DFT results

| Compound | Space group | System | Theory | Remark | Result | experimental value |
|---|---|---|---|---|---|---|
| Co6NiPd | Pm | Pm order with 56% unlike pairs | HSE06 | doubtful: the cells may be in different spin or electronic states, so their differences needn't come from the stated change | average DOS within approximately ±0.4 eV of the Fermi level 0.314 states/eV per atom; electron spin polarization in an energy window around EF -26.83 %; largest atomic spin magnetic moment 2.117 μB | - |
| ordered Cd0.5Zn0.5Te | R3m, no. 160 | ε_biax = -2% in the (0001) plane | PET-OMat-S (machine-learned potential) | - | average volume per atom 32 A^3/atom | - |
| C14H4Br10 | P-1, no. 2 | at 3 gigapascals | rVV10 | - | average volume per atom 15 A^3/atom | C14H4Br10 (P-1) at ambient pressure: volume = 17.65 Å³/atom (273 K, diffraction) |
| InAl2As3 | Imm2 | -1% uniaxial strain along [001] | HSE06@PBE | - | calculated Eg 1.9 eV | - |
| AuSnBi | F-43m | - | HSE06 | doubtful: it includes the strain energy of another functional's geometry | ΔHf 0.0 eV per atom | - |
| MoS6TiV | P3m1, no. 156 | - | r²SCAN+D3(BJ) | - | electron spin polarization in an energy window around EF -22.04 %; largest atomic spin magnetic moment 0.991 μB | - |
| CrCu2K2Te4 | C2/m, no. 12 | - | HSE06 | - | calculated Eg 0.0 eV | - |
| MgPb3S2SeTe | I4mm, no. 107 | [110] axis strained uniaxially by -0.8% | r²SCAN | - | median energy of optical transitions 3.295 eV; E_strain 0.350 meV/atom; uniaxial stress (tension positive) -0.479 GPa | - |
| Mo2S7TeW2 | P3m1, no. 156 | - | HSE06+D3 | - | calculated Eg 1.0 eV | - |
| Br2ClCs2IPd | Pm, no. 6 | - | PBEsol | doubtful | me* 0.89 mₑ | - |
| In7Te | Fm-3m, no. 225 | - | HSE06 | - | average volume per atom 28 A^3/atom | - |
| O6Sc2SnZn | R3, no. 146 | - | LDA | - | hole eff. mass (directional harmonic avg.) 1.803 mₑ | - |
| Cs2HgRb2Sb2 | R-3m, no. 166 | ε_biax = +2% in the (0001) plane | HSE06 | - | length of lattice vector a 6.531 angstrom; c lattice constant 31.42 angstrom; volumetric mass density 3.781 g/cm^3; mean nearest-neighbor separation 3.363 angstrom; d_min(Sb–first shell) 2.671 angstrom; longest Sb bond length in the first coordination shell 2.671 angstrom | - |
| Al4As4SZn | R3m, no. 160 | - | PET-OMAD-S (machine-learned potential) | - | modulus of rigidity (Hill average) 35.28 GPa; polycrystalline Young's modulus (Hill) 90.15 GPa; single-crystal elastic constant C11 122.0 GPa; single-crystal elastic constant C12 44.19 GPa; single-crystal elastic constant C13 36.42 GPa; single-crystal elastic constant C33 130.8 GPa | - |
| CoCu | R-3m, no. 166 | at 10 gigapascals | r²SCAN+SOC | - | magnetic moment per atom 0.9 μB per atom | - |
| ScHfNO2 | I212121 | - | sX-LDA | - | calculated Eg 3.2 eV | - |
| TiFe6Ge4Si2 | P6/mmm | +1.5% uniaxial strain along [1-100] | r²SCAN | doubtful: the run may have ended in a false, metastable or unconverged electronic or spin state | average DOS within approximately ±0.4 eV of the Fermi level 0.536 states/eV per atom; largest atomic spin magnetic moment 2.405 μB | - |
| TaIr7 | Fm-3m | - | MS-B86bl | - | average DOS within approximately ±0.2 eV of the Fermi level 0.757 states/eV per atom | - |
| AsCa | P-62m, no. 189 | [0001] axis strained uniaxially by +1% | PBEsol | - | calculated Eg 0.0 eV | - |
| LiOTl | P63mc, no. 186 | - | r²SCAN | - | me* 0.29 mₑ | - |
| InLa5Se4 | I4/m, no. 87 | - | LAK | - | average DOS within approximately ±0.2 eV of the Fermi level 0.426 states/eV per atom | - |
| monoclinic scandium oxide fluoride | P21/c, no. 14 | ε_biax = +1% in the (001) plane | r²SCAN | - | longest F bond length in the first coordination shell 2.265 angstrom; strain component in the direction normal to (001) -0.672 % | - |
| BaK2MnO8V2 | P-3m1, no. 164 | +2% biaxial strain in (11-20), no Poisson relaxation | EV93 | - | magnetic moment per atom 0.4 μB per atom | - |
| Fe15Pt | Pm-3m, no. 221 | [001] axis strained uniaxially by -0.5% | PBEsol | - | magnetic moment per atom 2.2 μB per atom | - |
| Cu2O5Zn3 | Immm, no. 71 | - | PBEsol+DMFT | - | largest long-lived d-shell local moment in the paramagnetic state 0.749 μB; instantaneous d-shell moment (maximum over sites) 0.909 μB | - |
| Cd2CuScTe4 | Aem2, no. 39 | - | PBEsol | - | hole eff. mass (directional harmonic avg.) 0.546 mₑ; configurational energy (I-42m ordering taken as zero) 4.839 meV/atom | - |
| Co5MnSb | P4/mmm, no. 123 | - | PBEsol | - | ΔHf 0.1 eV per atom | - |
| AlCa2O6Ta | Fm-3m, no. 225 | - | HLE17 | - | median energy of optical transitions 8.061 eV | - |
| Cu11Ir | P-62m, no. 189 | - | BEEF-vdW | - | average volume per atom 13 A^3/atom | - |
| CrRbSe4Sn | P1, no. 1 | - | PBE0 | - | calculated Eg 1.4 eV | - |
| Cl6Cs2HgPb | P4/mmm, no. 123 | P4/mmm ordering, 67% unlike pairs | HSE06 | - | average volume per atom 34 A^3/atom | - |
| Li5PTe | P4/mmm, no. 123 | - | PBEsol | - | Debye temperature derived from elastic moduli 422.4 K | - |